| crystal | symmetry | system | method | remark | cell volume per atom [Å³/atom] | observed |
|---|---|---|---|---|---|---|
| Ba2AgCuAs2 | P-6m2 | - | HSE06 | - | 26.8 | - |
| ordered Al0.4In0.2Ga0.4As | Cm | (010) in-plane biaxial strain of +2.4% | PET-OMAD-S+D3(BJ) (machine-learned potential) | - | 23.8 | - |
| Ti6O | P-31m | (11-20) in-plane biaxial strain of -1% | PBEsol | - | 14.6 | unstrained Ti6O (P-31m): volume 15.43 Å³/atom (diffraction) |
| ordered Zn0.25Cd0.75S0.25Se0.5Te0.25 | Cm | - | r2SCAN | - | 27.7 | - |
| rock-salt niobium(III) nitride | - | - | HSE12s | - | 10.4 | volume 10.50 Å³/atom (diffraction) |
| CrAu4 | C2/m | (001) in-plane biaxial strain of +1.5% | PBEsol | - | 16.6 | - |
| wolframite-type nickel(II) molybdate | - | (010) in-plane biaxial strain of -1% | HSE06 | not the ground state | 10.5 | - |
| Nb3W | Pm-3n | - | HSE06 | - | 17.6 | - |
| MgHfIrGa | F-43m | - | r²SCAN-L | - | 16.7 | - |
| FrBe2BO3F2 | R32 | (0001) in-plane biaxial strain of +1% | PBEsol | - | 14.1 | - |
| Cu2ZnGeSe2Te2 | Fmm2 | - | PBEsol | - | 23.9 | - |
| ordered Ba0.25Sr0.75O | Pm-3m | - | HISS | - | 18.1 | - |
| BaZrPb2O6 | P4mm | - | HSE06 | - | 15.0 | - |
| Ag5InF8 | I-4 | - | HSE06 | - | 13.8 | - |
| ordered Ga0.6Al0.4P0.8As0.2 | R3m | - | PBEsol | - | 20.7 | - |
| ordered In0.25Ga0.5Al0.25P0.75Sb0.25 | Cm | - | GFN1-xTB (tight binding) | - | 23.8 | - |